Formula	Space group	Case	measured	Method	Remark	Result
Ti$_{4}$W$_{5}$	#139	+2.4% [100] uniaxial strain	-	GGA-PBEsol	-	electronic density of states near the Fermi level (within about 0.2 eV) 1.236 states/eV per atom; energy difference ΔE with respect to the unstrained lattice 5.073 meV per atom; σ (uniaxial, tension positive) 4.401 GPa
Au$_{2}$AsBi	#122	-	-	r²SCAN	-	electronic density of states near the Fermi level (within about 0.2 eV) 0.491 states/eV per atom
ScAuTe$_{2}$	#166	-	-	LDA (VWN)	-	electronic density of states near the Fermi level (within about 0.2 eV) 0.194 states/eV per atom; ⟨v$_{F}$⟩ 3.930 10⁵ m/s
Sr2Zn4GeSi3	P-4m2	-	-	GGA-PBEsol	-	electronic density of states near the Fermi level (within about 0.2 eV) 0.188 states/eV per atom
AgInSe2	R-3m	-1% uniaxial strain along [11-20]	-	r²SCAN	doubtful: the cell may not be fully relaxed	electronic density of states near the Fermi level (within about 0.2 eV) 0.225 states/eV per atom
Nd$_{2}$CuO$_{4}$	#139	-	ordered moment 1.3 μB (for Nd, 0.4 K, neutron diffraction)	PBEsol+SOC	-	electronic density of states near the Fermi level (within about 0.2 eV) 1.405 states/eV per atom; largest single-site spin moment (m$_{max}$) 2.669 μB; largest orbital moment magnitude on any atom 2.166 μB
Pt$_{3}$Ag$_{7}$	#12	under biaxial strain of +1.5% in the (001) plane	-	GGA-PBEsol	-	electronic density of states near the Fermi level (within about 0.2 eV) 0.367 states/eV per atom; energy difference ΔE with respect to the unstrained lattice 4.059 meV per atom; mean in-plane stress σ$_{∥}$ (positive = tensile) 2.703 GPa
Al$_{2}$Co$_{7}$Ni	#156	at 20 GPa	-	EV93	-	electronic density of states near the Fermi level (within about 0.2 eV) 0.947 states/eV per atom; spin polarization around the Fermi energy -44.52 %; largest single-site spin moment (m$_{max}$) 1.648 μB
W2RuAl3	R-3m	-	-	rSCAN	-	electronic density of states near the Fermi level (within about 0.2 eV) 0.478 states/eV per atom
Mg2TaS3	P-3m1	-	-	r²SCAN	-	electronic density of states near the Fermi level (within about 0.2 eV) 0.250 states/eV per atom; G$_{Hill}$ 59.01 GPa; Young's modulus E in the Hill approximation 150.0 GPa; C$_{11}$ 180.6 GPa; C$_{12}$ 59.17 GPa; C$_{13}$ 83.44 GPa
Mo5Ag2	C2/m	on the lattice of Mo5Cu2	-	BEEF-vdW	-	electronic density of states near the Fermi level (within about 0.2 eV) 0.758 states/eV per atom
LiB	#194	-	-	GGA-PBEsol	-	electronic density of states near the Fermi level (within about 0.2 eV) 0.159 states/eV per atom
PtSi2	Pnnm	-	-	GGA-PBEsol	-	electronic density of states near the Fermi level (within about 0.2 eV) 0.328 states/eV per atom; G$_{Hill}$ 71.36 GPa; Young's modulus E in the Hill approximation 187.3 GPa; Hill-averaged Poisson ratio 0.312; speed of sound (longitudinal, polycrystalline) 5.441 km s⁻¹; polycrystalline shear wave velocity 2.843 km s⁻¹
Mg$_{6}$Ni$_{2}$Ag	#164	same cell size and shape as Mg$_{6}$Ir$_{2}$Ag	-	optB86b-vdW	-	electronic density of states near the Fermi level (within about 0.2 eV) 0.455 states/eV per atom
inverse Heusler Mn2CoSi	F-43m	-	-	r²SCAN	-	electronic density of states near the Fermi level (within about 0.2 eV) 0.983 states/eV per atom; ⟨v$_{F}$⟩ 2.900 10⁵ m/s; spin polarization around the Fermi energy -63.02 %; largest single-site spin moment (m$_{max}$) 3.234 μB
1T-VS$_{2}$	-	at 6 GPa	-	SCAN+rVV10	-	electronic density of states near the Fermi level (within about 0.2 eV) 0.652 states/eV per atom; ⟨v$_{F}$⟩ 3.575 10⁵ m/s
Ni$_{3}$Cd	#139	-	-	r²SCAN+SOC	-	electronic density of states near the Fermi level (within about 0.2 eV) 0.991 states/eV per atom; largest single-site spin moment (m$_{max}$) 0.672 μB; largest orbital moment magnitude on any atom 0.068 μB
γ-ZrH	#131	+1.6% biaxial strain in (001), no Poisson relaxation	-	LDA	doubtful	electronic density of states near the Fermi level (within about 0.2 eV) 0.562 states/eV per atom; ⟨v$_{F}$⟩ 3.136 10⁵ m/s
Ta$_{2}$WMo$_{6}$	#12	-	-	r²SCAN	-	electronic density of states near the Fermi level (within about 0.2 eV) 0.463 states/eV per atom
Au$_{5}$Pd	#123	-	-	HISS	-	electronic density of states near the Fermi level (within about 0.2 eV) 0.210 states/eV per atom
Cr$_{2}$Fe$_{5}$Pd$_{3}$	#10	applied [001]–[010] shear of +2.25%	-	GGA-PBEsol	doubtful	electronic density of states near the Fermi level (within about 0.2 eV) 0.995 states/eV per atom; spin polarization around the Fermi energy -20.30 %; largest single-site spin moment (m$_{max}$) 2.857 μB; energy difference ΔE with respect to the unstrained lattice 1.574 meV per atom; τ$_{shear}$ 1.826 GPa
TiInBr$_{6}$	#148	-	-	PBEsol+SOC	-	electronic density of states near the Fermi level (within about 0.2 eV) 0.361 states/eV per atom
Cu3Ag	Pmmn	-	-	HSE	-	electronic density of states near the Fermi level (within about 0.2 eV) 0.247 states/eV per atom
beta′-TaRu	-	-0.75% [001] uniaxial strain	-	SG4	-	electronic density of states near the Fermi level (within about 0.2 eV) 0.978 states/eV per atom; ⟨v$_{F}$⟩ 4.865 10⁵ m/s; energy difference ΔE with respect to the unstrained lattice 0.461 meV per atom; σ (uniaxial, tension positive) -1.383 GPa